Calculated properties

Compound, Symmetry, Method, Volume per atom [Å^3/atom], experimental value
Mo2AlC MAX phase, P63/mmc, r2SCAN, 13.2, -
Ca3As2, "R-3c, No. 167", r2SCAN, 31.1, -
CaHg7Zn24Se32, "Cm, No. 8", HSEsol, 23.9, -
Sr2Pd2Sb, "C2/c, No. 15", r2SCAN, 25.1, -
ScZr2In, "I4/mmm, No. 139", r2SCAN, 22.5, -
CoNiSi4, "R-3m, No. 166", r2SCAN, 12.7, -
pyrochlore-type Sc2Si2O7, -, r²SCAN+rVV10, 9.1, Sc2Si2O7 (C2/m): volume 11.47 Å³/atom (diffraction)
SrGe2O5, "Cmce, No. 64", r2SCAN, 11.4, -